First-principles data

Cd8SeS3Te4 in Pm, external pressure of 1 GPa / hybrid DFT (HSE06) / lattice parameter a: 7.604 angstrom / unit cell dimension b: 4.390 angstrom / cell parameter along the c axis: 14.61 angstrom / density: 5.480 g/cm³ / mean NN distance: 2.643 angstrom / shortest S–neighbor distance in the first coordination shell: 2.527 angstrom
WPO4F in C2/c, +1% equibiaxial strain in (001) / DFT (r2SCAN) / lattice parameter a: 7.115 angstrom / unit cell dimension b: 7.976 angstrom / cell parameter along the c axis: 7.413 angstrom / density: 5.260 g/cm³ / mean NN distance: 1.666 angstrom / shortest W–neighbor distance in the first coordination shell: 1.994 angstrom
CFC-12 in Fdd2, external pressure of 2 GPa / HSE06+D3 / lattice parameter a: 9.888 angstrom / unit cell dimension b: 14.40 angstrom / cell parameter along the c axis: 4.871 angstrom / density: 2.316 g/cm³ / mean NN distance: 1.499 angstrom / shortest Cl–neighbor distance in the first coordination shell: 1.732 angstrom [measured: CCl2F2 (Fdd2): a = 10.168, b = 14.964, c = 5.1 Å (1.5 K, powder neutron diffraction, on the paper's own axes)]
Mn3Pd4In in I4/mmm / DFT (PBEsol) (remark: not the ground state) / lattice parameter a: 4.120 angstrom / cell parameter along the c axis: 14.13 angstrom / density: 9.764 g/cm³ / mean NN distance: 2.687 angstrom / shortest In–neighbor distance in the first coordination shell: 2.761 angstrom / d_max from In to its first coordination shell: 2.913 angstrom
GaAlS3 in Cmc2_1, -2.25% equibiaxial strain in (010) / HSE06+D3 / lattice parameter a: 3.510 angstrom / unit cell dimension b: 19.00 angstrom / cell parameter along the c axis: 5.725 angstrom / density: 3.355 g/cm³ / mean NN distance: 2.252 angstrom / shortest Al–neighbor distance in the first coordination shell: 2.329 angstrom
Cs2HfCl4Br2 in C2/m / hybrid DFT (HSE06) / lattice parameter a: 13.05 angstrom / unit cell dimension b: 7.516 angstrom / cell parameter along the c axis: 6.387 angstrom / density: 3.955 g/cm³ / mean NN distance: 2.769 angstrom / ∠(a, c) of the conventional cell: 89.13 deg
C4HN5 in P2_1/c, +0.8% equibiaxial strain in (010) / r2SCAN+D3(BJ) / lattice parameter a: 6.029 angstrom / unit cell dimension b: 10.82 angstrom / cell parameter along the c axis: 7.574 angstrom / density: 1.605 g/cm³ / mean NN distance: 1.196 angstrom / shortest N–neighbor distance in the first coordination shell: 1.022 angstrom [measured: C4HN5 (P21/c): a = 6.016, b = 11.217, c = 7.562 Å (single crystal, 200 K, single-crystal X-ray diffraction, on the paper's own axes)]
BiTiF6 in R-3, uniaxial [0001] strain of +0.75% / DFT (r2SCAN) / lattice parameter a: 5.317 angstrom / cell parameter along the c axis: 15.13 angstrom / density: 4.988 g/cm³ / mean NN distance: 2.013 angstrom / shortest Bi–neighbor distance in the first coordination shell: 2.280 angstrom / d_max from Bi to its first coordination shell: 2.280 angstrom
Ti5Ru6 in Immm, -1% equibiaxial strain in (100) / DFT (r2SCAN) / lattice parameter a: 4.326 angstrom / unit cell dimension b: 6.013 angstrom / cell parameter along the c axis: 12.63 angstrom / density: 8.553 g/cm³ / mean NN distance: 2.567 angstrom / shortest Ru–neighbor distance in the first coordination shell: 2.535 angstrom
PtPdSb4 in P4/mmm / DFT (r2SCAN) / lattice parameter a: 4.654 angstrom / cell parameter along the c axis: 6.620 angstrom / density: 9.134 g/cm³ / mean NN distance: 2.850 angstrom
V3Se in I-42m, uniaxial [001] strain of +3% / DFT (r2SCAN) / lattice parameter a: 9.499 angstrom / cell parameter along the c axis: 4.879 angstrom / density: 6.994 g/cm³ / mean NN distance: 2.430 angstrom / shortest Se–neighbor distance in the first coordination shell: 2.468 angstrom / d_max from Se to its first coordination shell: 2.507 angstrom
CuAu-ordered copper indium sulfide, uniaxial [110] strain of -1% / hybrid DFT (HSE06) / lattice parameter a: 3.933 angstrom / cell parameter along the c axis: 5.535 angstrom / density: 4.704 g/cm³ / mean NN distance: 2.372 angstrom / shortest S–neighbor distance in the first coordination shell: 2.338 angstrom / d_max from S to its first coordination shell: 2.475 angstrom [measured: unstrained CuInS2 (chalcopyrite, I-42d): density 4.71 g/cm³; unstrained CuInS2 (P-4m2): a = 3.932, c = 5.498 Å (single crystal, single-crystal X-ray diffraction)]
SrPbH2O2ClBr in P3m1, uniaxial [11-20] strain of +0.8% / hybrid DFT (HSE06) / lattice parameter a: 4.198 angstrom / cell parameter along the c axis: 10.29 angstrom / density: 4.673 g/cm³ / mean NN distance: 1.830 angstrom / shortest Pb–neighbor distance in the first coordination shell: 2.510 angstrom / d_max from Pb to its first coordination shell: 2.524 angstrom
GaScO3 in R3m / DFT (r2SCAN) / lattice parameter a: 3.306 angstrom / cell parameter along the c axis: 18.46 angstrom / density: 4.638 g/cm³ / mean NN distance: 2.030 angstrom
Ga3Al4P6As in R3m, +1.2% equibiaxial strain in (0001) / hybrid DFT (HSE06) / lattice parameter a: 3.927 angstrom / cell parameter along the c axis: 66.26 angstrom / density: 3.254 g/cm³ / mean NN distance: 2.375 angstrom / shortest As–neighbor distance in the first coordination shell: 2.423 angstrom / d_max from As to its first coordination shell: 2.452 angstrom
W3Mo4 in Fmm2, uniaxial [001] strain of +0.8% / DFT (r2SCAN) / lattice parameter a: 3.156 angstrom / unit cell dimension b: 4.464 angstrom / cell parameter along the c axis: 31.54 angstrom / density: 13.98 g/cm³ / mean NN distance: 2.734 angstrom / shortest W–neighbor distance in the first coordination shell: 2.734 angstrom